Formula, Symmetry, Theory, Volume [Å³ per atom], experiment
SrLaYScO₅Cl, "P4/nmm, No. 129", r2SCAN+rVV10, 15.5, -
TlSe-type thallium indium sulfide, -, HSE06, 26.5, TlInS2 (P63/mmc): volume = 23.63 Å³/atom (diffraction)
lithium indate, "R3̄m, No. 166", r2SCAN, 10.9, -
TiTa3Ni12, Fmm2, r2SCAN, 11.9, -